Simulation summary

We ran PBE on tetragonal ReMn$_{5}$Pt$_{2}$ (P4/mmm, no. 123) ((001) plane strained biaxially by +3%, remaining dimensions unchanged) and found that its net magnetization is 0.71 Bohr magnetons per atom.

We ran PBE on rhombohedral AgCoAsCl (R3m, no. 160) and found that its calculated minimum direct band gap is 0.605 eV.

When hexagonal InPbSi (P6$_{3}$/mmc, no. 194) is calculated with PBEsol, the DOS near E$_{F}$ (about ±0.2 eV) is 0.427 states/eV per atom.

We ran PBE+D3(BJ) on monoclinic Nb$_{2}$WMoS$_{8}$ (Cm, no. 8) (-1.5% [001] uniaxial strain) and found that its energy relative to the unstrained structure is 2.658 meV atom⁻¹ and its uniaxial stress (+ tensile, − compressive) is -2.988 GPa.

We ran PBE on orthorhombic V$_{2}$SiGe$_{3}$ (Amm2, no. 38) and found that its DOS near E$_{F}$ (about ±0.2 eV) is 0.450 states/eV per atom.

We ran LDA+SOC on monoclinic Sn$_{3}$GeSe$_{4}$ (Pm, no. 6) (biaxial ε$_{∥}$ = -0.5%, (001) plane) and found that its calculated electronic band gap is 0.38 eV.

When monoclinic Zr$_{2}$CoCu (Pm, no. 6) (-0.75% [001] uniaxial strain) is calculated with SevenNet-l3i5 (machine-learned potential), the volume is 17.1 Å^3/atom.

We ran r2SCAN on hexagonal GeZn$_{2}$O$_{3}$ (P6$_{3}$mc, no. 186) and found that its min. optical phonon freq. at Γ (imag. as negative) is -26.42 cm⁻¹.

We ran PET-OMat-S (machine-learned potential) on hexagonal Cr$_{3}$Fe$_{3}$Sn$_{2}$ (P-6m2, no. 187) and found that its min. optical phonon freq. at Γ (imag. as negative) is 88.93 cm⁻¹.

When TaP (I41md) is calculated with PBEsol, the Hill shear modulus is 125.3 GPa, the Young's modulus (Voigt–Reuss–Hill average) is 315.9 GPa, the elastic tensor component C$_{11}$ is 375.3 GPa, the elastic tensor component C$_{12}$ is 181.0 GPa, the elastic tensor component C$_{13}$ is 144.6 GPa and the elastic tensor component C$_{33}$ is 307.3 GPa.

We ran Stillinger-Weber (force field) on monoclinic Hg$_{4}$Zn$_{2}$Se$_{3}$Te$_{3}$ (Pm, no. 6) and found that its Hill shear modulus is 18.02 GPa and its Young's modulus (Voigt–Reuss–Hill average) is 48.31 GPa.

When ScNbTe2 (P-3m1) is calculated with revPBE, the DOS near E$_{F}$ (about ±0.2 eV) is 0.488 states/eV per atom and the average electron speed at the Fermi level is 2.653 10⁵ m/s.

We ran PBE on TiO2-II (Pbcn) (+0.75% biaxial strain in the (100) plane) and found that its maximum first-shell O–neighbour separation r$_{max}$ is 2.133 Å and its lattice strain perpendicular to the (100) planes is -0.748 %.

When L10 NiFe (+2% [001] uniaxial strain) is calculated with MACE-MPA-0 (machine-learned potential), the energy relative to the unstrained structure is 3.196 meV atom⁻¹ and the uniaxial stress (+ tensile, − compressive) is 4.526 GPa.

We ran PBE on monoclinic Ti$_{3}$Ni$_{5}$P$_{4}$ (Pm, no. 6) and found that its maximum site-projected spin moment is 0.000 Bohr magnetons.

When tetragonal Cu$_{2}$InAlTe$_{4}$ (I-4, no. 82) (+2.4% [110] uniaxial strain) is calculated with r2SCAN+rVV10, the m$_{h}$* (harmonic average over directions) is 0.217 m_0.

When trigonal Hf$_{2}$TiO$_{6}$ (P-3m1, no. 164) (P = 15 GPa) is calculated with CHGNet 0.3.0 (machine-learned potential), the volume is 9.8 Å^3/atom.

When ZnV2O6 (C2) (+1.5% biaxial strain in the (001) plane) is calculated with PBE (remark: doubtful: the k-points may have missed a band edge, or a crossing of bands), the conduction-band effective mass is 3.95 m_0.

When tetragonal Co$_{2}$Ni$_{3}$Si$_{10}$ (I4/mmm, no. 139) (biaxial ε$_{∥}$ = -1.5%, (001) plane) is calculated with PBEsol, the lattice strain perpendicular to the (001) planes is 1.718 %.

When orthorhombic Cd$_{7}$S$_{2}$Se$_{5}$ (Immm, no. 71) (Immm-ordered, unlike-pair fraction 29%) is calculated with RPBE, the volume is 23.8 Å^3/atom.

We ran PBE on monoclinic Y$_{2}$GeSiO$_{7}$ (Cm, no. 8) (under uniaxial strain of +1.5% in the [001] direction, other dimensions fixed) and found that its conduction-band effective mass is 0.49 m_0.

We ran PBE on orthorhombic VS (Cmcm, no. 63) and found that its DOS near E$_{F}$ (about ±0.4 eV) is 0.736 states/eV per atom.

We ran PBE on rhombohedral CuInSe$_{2}$ (R3m, no. 160) and found that its calculated electronic band gap is 0.00 eV. Experiment gives CuInSe2 (chalcopyrite, I-42d) a band gap of 1.02 eV.

We ran GW (G0W0 from PBE) on cubic CaF$_{2}$ and found that its calculated electronic band gap is 10.64 eV. As measured, it has a band gap of 12.5 eV.

When monoclinic Pd$_{3}$IrPt$_{2}$Ge$_{3}$ (Pm, no. 6) (biaxial ε$_{∥}$ = +3%, (010) plane) is calculated with r2SCAN (remark: doubtful), the energy relative to the unstrained structure is 12.96 meV atom⁻¹.

We ran PET-OMat-S (machine-learned potential) on trigonal Mo$_{3}$RuPd$_{2}$Si$_{3}$ (P3m1, no. 156) and found that its min. optical phonon freq. at Γ (imag. as negative) is 47.96 cm⁻¹.

When Ba2HfTe4 (I4/mmm) is calculated with PET-OMat-S (machine-learned potential), the volume is 38.9 Å^3/atom.

We ran rigid-ion Morse (force field) on orthorhombic SiO$_{2}$ (Pna2$_{1}$, no. 33) (remark: doubtful) and found that its volume is 15.1 Å^3/atom. In experiments on SiO2 (P3221), the volume is 12.58 Å³/atom (298 K, diffraction).

We ran PBE on tetragonal CaSrTi$_{2}$O$_{6}$ (P4/mmm, no. 123) and found that its mass density is 4.435 g/cm3, its mean NN distance is 2.109 Å, its cell length a is 3.911 Å, its c lattice constant is 7.819 Å and its avg. NN distance at the Ca site (12 neighbors) is 2.745 Å.

We ran PET-OMAD-S (machine-learned potential) on Cd4HgSe2Te3 (Imm2) and found that its compression modulus is 44 GPa.

When tetragonal Ag$_{2}$ZnSnTe$_{4}$ (I-42m, no. 121) is calculated with PBE, the volume is 33.6 Å^3/atom.

We ran GW (G0W0 from PBE) on α-quartz GeO2 (P3221) and found that its calculated minimum direct band gap is 6.025 eV. In the lab, it shows a band gap of 6.6 eV (hexagonal, quartz type).